Computed values

Compound; Symmetry; experiment; Theory; Remark; Bulk modulus [GPa]
Ti₇Sn₃O₂₀; Cmmm, #65; -; r2SCAN meta-GGA; -; 223
AlTa₇N₈; Fm3̄m, #225; -; r2SCAN meta-GGA; -; 336
lacunar spinel GaTa₄Se₈; -; -; r2SCAN meta-GGA; -; 81
δ-MoN; P63mc; bulk modulus 345 GPa (powder, synchrotron X-ray diffraction in a diamond anvil cell); r2SCAN meta-GGA; In frozen waves, with the same functional and other k-points, the mode nearest to the one at 33i cm⁻¹ lies at 21, so that frequency is doubtful; 344
Ba4SnF10; I4/m; -; r2SCAN meta-GGA; -; 64
tetragonal perovskite strontium zirconate; -; SrZrO3 (Pnma): bulk modulus 157 GPa (powder, quoted from McKnight et al. and Knight and Bull); r2SCAN meta-GGA; -; 155
LaPdSb; P63/mmc; -; r²SCAN+rVV10; -; 84
Mg₃Sn₂O₇; Cmc2₁, #36; -; r2SCAN meta-GGA; -; 161
GeAs2Te4; R-3m; -; r²SCAN+rVV10; -; 34
La3Cr2N6; I4/mmm; -; r2SCAN meta-GGA; -; 165
anti-Ruddlesden-Popper Ba₄Bi₂O; -; -; r²SCAN+rVV10; -; 37
TiMo₃N₄; Pm3̄m, #221; -; r2SCAN meta-GGA; -; 286